Simulation summary

- rhombohedral Au2In2SnSb (space group No. 160): MS-B86bl mean atomic volume 25 Å3/atom
- rhombohedral KBiCl6 (space group No. 166): GW (G0W0@HSE06) calculated band gap E_g 3.4 eV
- ST12 C: SevenNet-0 (machine-learned potential) second-order elastic constant C44 380.8 GPa, Poisson's ratio (Hill) 0.201, estimated Vickers hardness (empirical correlation) 59.73 GPa, longitudinal acoustic velocity (polycrystalline average) 17.59 km/s, shear sound speed (polycrystalline) 10.76 km/s, Debye temperature from elastic constants 1965 K [experimental value: C (cubic, Fd-3m): transverse speed of sound 12.31 km/s (298 K, quasi-isotropic); C (diamond, Fd-3m): Poisson's ratio 0.07 (indenter), Vickers hardness 10000 kgf/mm² (natural), longitudinal speed of sound 18.3 km/s, Debye temperature 1860 K (approximate)]
- orthorhombic CoTe5 (space group No. 65): DFT (PBEsol) enthalpy of formation 0.0 eV/atom
- orthorhombic LaPtGeSi (space group No. 63): PET-OMat-S (machine-learned potential) (remark: without LO-TO splitting) top zone-centre optical mode 326 cm^-1
- Ga2AlP3 (space group Cm), +2% biaxial strain in the (010) plane: DFT (r2SCAN) harmonic mean of the directional hole effective masses 0.315 m₀, energy relative to the unstrained structure 9.450 meV per atom, half-trace of the in-plane stress tensor (compression negative) 3.741 GPa
- trigonal Hf2TaWS8 (space group No. 156): sX-LDA calculated band gap E_g 0.0 eV
- triclinic AlSbSSe3 (space group No. 1): MACE-MPA-0+D3(BJ) (machine-learned potential) (remark: doubtful: it relaxed to a cell whose proportions differ from the given one's by over 8%) enthalpy of formation -0.4 eV/atom
- cubic LiAg2F4 (space group No. 227): DFT (LDA) density of states within about 0.4 eV of the Fermi energy 1.391 states/eV per atom
- orthorhombic Ir2Pd2CoNi3Si4 (space group No. 42), +2.25% shear strain between [010] and [100]: r²SCAN+SOC density of states within about 0.4 eV of the Fermi energy 0.490 states/eV per atom
- MgCu4Sn (space group F-43m), -2.25% uniaxial strain along [001], other dimensions held: DFT (PBEsol) calculated band gap E_g 0.0 eV
- cubic YB12 (space group No. 225): DFT (PBEsol) mean atomic volume 8 Å3/atom [experimental value: volume 8.11 Å³/atom (diffraction)]